Simulation summary

Cd10Au4As (R3m) was studied in r2SCAN, where its E_form equals -0.09 eV per atom. Within r2SCAN+U, MgMnFeTaO6 (R3) is found to have an E_form of -2.57 eV per atom. SrAs3 (C2/m) was studied in r2SCAN, where its E_form equals -0.73 eV per atom. Within r2SCAN+U, CrTlAsO6 (C2) is found to have an E_form of -1.49 eV per atom. Ba3Sc2O5Br2 (I4/mmm) was studied in HSE06+D3, where its E_form equals -3.24 eV per atom. Within r2SCAN, NiMo9Si6 (I-42m) is found to have an E_form of -0.38 eV per atom. In6Cs2Ge3Te14 (P-3m1) was studied in r2SCAN, where its E_form equals -0.53 eV per atom. Tl2Te3 (Cc) was studied in r2SCAN, where its E_form equals -0.20 eV per atom. In experiments on Tl2Te3 (C2/c), the formation enthalpy is -90.2 kJ/mol (at 298 K, by electromotive force measurements).